Computed values

When LaS3 (Cmcm, orthorhombic) is calculated with rev-vdW-DF2, the V/N is 22.0 Å³/atom.
When Pd4Li3Te (I4/mmm, tetragonal) is calculated with r2SCAN+rVV10, the V/N is 14.4 Å³/atom.
We ran r2SCAN on CaSnN2 (Pna21) and found that its V/N is 16.5 Å³/atom.
We ran r2SCAN on WY6O12 (R-3, rhombohedral) and found that its V/N is 13.5 Å³/atom. As measured, it has a volume of 13.48 Å³/atom (diffraction).
We ran r2SCAN+rVV10 on ZnMg2Te3 (Cmc21, orthorhombic) and found that its V/N is 31.6 Å³/atom.
When Pt2Sc5 (C2/c, monoclinic) is calculated with r2SCAN, the V/N is 21.8 Å³/atom.
We ran HSE06 on TlSnI3 (Cmcm) and found that its V/N is 41.7 Å³/atom.
When Mg6Cd3In (P21/m) is calculated with r2SCAN, the V/N is 21.6 Å³/atom.